Calculated properties

Cs₃TlF₆ in No. 139
functional: HSE06
calculated band gap: 5.12 eV

ordered Sc₀.₁₂₅Al₀.₈₇₅N in No. 8
functional: r2SCAN
calculated band gap: 4.65 eV

Rh6Pb2B in Fm-3m
functional: r2SCAN
calculated band gap: 0.00 eV

ferroelectric lithium tantalate
functional: DD-RSH-CAM with spin-orbit coupling
calculated band gap: 6.47 eV
experiment: band gap 4.7 eV

Y₄InN₃ in No. 194
functional: HSE06
calculated band gap: 0.00 eV

Ga₂SiTe in No. 122
functional: HSE06
calculated band gap: 1.44 eV

CaPbAl₄O₈ in No. 44
functional: r2SCAN
calculated band gap: 4.41 eV

LiBaInBi₂ in No. 119
functional: HSE06
calculated band gap: 0.00 eV

YAG (yttrium aluminum garnet) in No. 230
functional: HSE06
calculated band gap: 6.29 eV
experiment: optical gap 6.2 eV (garnet, approximate, ultraviolet absorption)

anti-La2O3-type magnesium nitride
functional: r2SCAN
calculated band gap: 2.34 eV
experiment: Mg3N2 (Ia-3): band gap 2.8 eV

Ga₈O₅(BO₄)(BO₃)₃ in No. 8
functional: G0W0 with spin-orbit coupling
calculated band gap: 5.98 eV
experiment: Ga8O5(BO4)(BO3)3 (C2/m): band gap 4.46 eV (powder, hydrothermal synthesis)

Sr2Fe2Si2C in C2/m
functional: r2SCAN
calculated band gap: 0.00 eV

BaSrMgWO₆ in No. 129
functional: HSE06
calculated band gap: 4.32 eV

half-Heusler ScRhTe
functional: G0W0 with spin-orbit coupling
calculated band gap: 0.71 eV

Mg₂Cd₂TeSe₃ in No. 5
functional: G0W0 with spin-orbit coupling
calculated band gap: 2.79 eV

ordered Hf₀.₈₇₅Zr₀.₁₂₅O₂ in No. 2
functional: HSE06
calculated band gap: 5.59 eV